| Crystal | Space group | System | Theory | Remark | Result | experiment |
|---|---|---|---|---|---|---|
| Sm2Ti2O5S2 | I4/mmm | - | MS2 | - | lattice parameter a 3.812 angstrom; c-axis lattice parameter 22.969 angstrom | a = 3.819, c = 22.964 Å (diffraction) |
| orthorhombic Ba2YGaTe5 | Cmc2_1, No. 36 | - | vdW-DF3-opt2 | - | lattice parameter a 4.476 angstrom; lattice constant b 20.059 angstrom; c-axis lattice parameter 13.982 angstrom | a = 4.441, b = 20.035, c = 14.053 Å (153 K, diffraction, on the paper's own axes) |
| BeAl2O4 | Pnma | on the r2SCAN structure | AFQMC, under hydrostatic pressure | in a supercell of 28 atoms, carried to the infinite crystal by the RPA | bulk modulus B0 230 GPa | bulk modulus = 240 GPa (single crystal, aggregate average of measured single-crystal elastic constants) |
| BaDy2CuO5 | Pnma | - | BLYP | - | lattice parameter a 12.367 angstrom; lattice constant b 5.764 angstrom; c-axis lattice parameter 7.380 angstrom | a = 12.248, b = 5.66, c = 7.173 Å (diffraction, on the paper's own axes) |
| hexagonal Pt2B | P6_3/mmc, No. 194 | - | optB88-vdW | - | lattice parameter a 2.954 angstrom; c-axis lattice parameter 10.411 angstrom | - |
| AlB2-type ScB2 | P6/mmm, No. 191 | - | r²SCAN+D3 | - | isotropic shear modulus 211 GPa; isotropic modulus of elasticity E 468 GPa; ν (polycrystalline) 0.112; C11 527 GPa; C12 46.0 GPa; C13 66.7 GPa | Young's modulus = 480 GPa (experiment quoted from Levchenko et al.) |
| Heusler Ni2TiGa | - | - | DFT (PBEsol) | - | lattice parameter a 5.814 angstrom | a = 5.88 Å (diffraction) |
| zircon ErVO4 | - | - | BEEF-vdW | - | bulk modulus B0 129 GPa | bulk modulus = 136 GPa (from Brillouin-scattering elastic constants) |
| alpha-BiFeO3 | - | - | r²SCAN, corrected for spin-orbit coupling | - | formation energy from the elements -1.38 eV atom⁻¹ | - |
| trigonal Li2ZrF6 | - | - | DFT (PBEsol) | without LO-TO splitting | maximum zone-center phonon frequency (no LO-TO splitting) 571 cm^-1 | - |
| trigonal TiBr2 | P-3m1, No. 164 | - | AM05 | it relaxed far from the starting structure | volume 35.5 Å3/atom | - |
| cubic Nd2Zr2O7 | Fd-3m, No. 227 | - | LAK | - | formation energy from the elements -3.78 eV atom⁻¹ | formation enthalpy = -967.24 kcal/mol (298 K) |
| tetragonal Rb2Cu2TiS4 | P4_2/mcm, No. 132 | - | HSE06 hybrid DFT | - | lattice parameter a 5.652 angstrom; c-axis lattice parameter 13.324 angstrom | a = 5.605, c = 13.154 Å (153 K, X-ray diffraction) |
| L21 Pd2MnSn | - | - | revPBE | - | net magnetic moment μ 1.06 Bohr magnetons per atom | saturation moment per atom = 1.058 μB (saturation magnetisation) |
| Cu2MnAl Heusler alloy | Fm-3m | - | r²SCAN+D4 | - | formation energy from the elements -0.23 eV atom⁻¹ | - |
| alpha-Ti | - | - | r²SCAN, Reuss's bound at 300 K | - | bulk modulus B0 114 GPa | bulk modulus = 107.7 GPa (293 K) |
| orthorhombic BaNiF4 | Cmc2_1, No. 36 | - | RPBE | - | static dielectric constant κ 13.7 | - |
| monoclinic K2EuGeSe5 | P2_1/c, No. 14 | - | DFT (PBEsol) | - | spin magnetic moment μS on the europium atom 6.71 Bohr magnetons | - |
| zinc blende ZnSe | F-43m, No. 216 | - | HSEsol | without LO-TO splitting | maximum zone-center phonon frequency (no LO-TO splitting) 212 cm^-1 | highest zone-centre phonon = 205 cm⁻¹ (zinc blende, powder, 300 K, Raman scattering) |
| orthorhombic YNiSi3 | Cmmm, No. 65 | - | r2SCAN meta-GGA | - | volume 16.2 Å3/atom | YNiSi3 (Amm2): volume = 16.59 Å³/atom (diffraction) |
| layered perovskite Nd2Ti2O7 | - | - | RPBE | - | formation energy from the elements -3.10 eV atom⁻¹ | - |
| CsBi4Te6 | C2/m | - | DFT (PBEsol) | - | formation energy from the elements -0.35 eV atom⁻¹ | - |
| antifluorite Li2O | - | - | r2SCAN meta-GGA | - | atomization energy per atom 3.98 eV atom⁻¹ | cohesive energy = 278.83 kcal/mol (single crystal, atomization enthalpy at 298.15 K) |
| Hg2SO4 | P2/c | - | rev-vdW-DF2 | - | volume 17.2 Å3/atom | volume = 16.59 Å³/atom (295 K, diffraction) |